Calculated properties

According to DFT (r2SCAN), Cs2Ti(IO3)6 (R-3) (remark: without LO-TO splitting) has a highest Γ-point phonon frequency of 860 cm^-1.
At the PBEsol+U level, nickel orthovanadate (Cmce, #64) (remark: without LO-TO splitting) shows a highest Γ-point phonon frequency of 885 cm^-1. Measurements on it find a highest zone-centre phonon of 885 cm⁻¹ (orthorhombic Kagome-staircase, powder, 300 K, FTIR transmission).